Computed values

Crystal & Space group & System & Functional & Result & experimental value \\
\hline
ordered Ga1.5Al0.5AsN & P3m1, trigonal & - & DFT-r2SCAN & calculated VBM–CBM gap 0.0 eV & - \\
Nb2MoZn & P4/mmm & - & BEEF-vdW & volume per atom 17 Å3/atom & - \\
chi-WCo3 & - & ε_[0001] = -1%, uniaxial & DFT-PBEsol & volume per atom 11 Å3/atom & unstrained WCo3 (P63/mmc): volume = 11.69 Å³/atom (diffraction) \\
CsNa2SbSe2S2 & Fmm2, orthorhombic & - & PET-OMat-S (machine-learned potential) & volume per atom 33 Å3/atom & - \\
Sr2Au & I4/mmm, tetragonal & - & DFT-r2SCAN & electron-phonon resistivity at 300 K 17 uOhm cm & - \\
LiRb2TeF & P4/mmm & - & DFT-PBEsol & ρ 3.844 g/cm³; average nearest-neighbor distance 2.749 angstrom; length of lattice vector a 5.481 angstrom; lattice constant c 4.666 angstrom; average Li-site bond length (2 nearest neighbors) 2.333 angstrom & - \\
ordered GeS0.5Se0.5 & R-3m, rhombohedral & - & PET-OMAD-S (machine-learned potential) & bulk modulus B_0 66 GPa & - \\
Ca3AsBrCl2 & P4/mmm, tetragonal & - & DFT-PBEsol & m_h* (harmonic average over directions) 0.364 m0; G_H 26.15 GPa; Young's modulus (Voigt–Reuss–Hill average) 64.41 GPa; elastic constant C11 93.64 GPa; elastic constant C12 11.27 GPa & - \\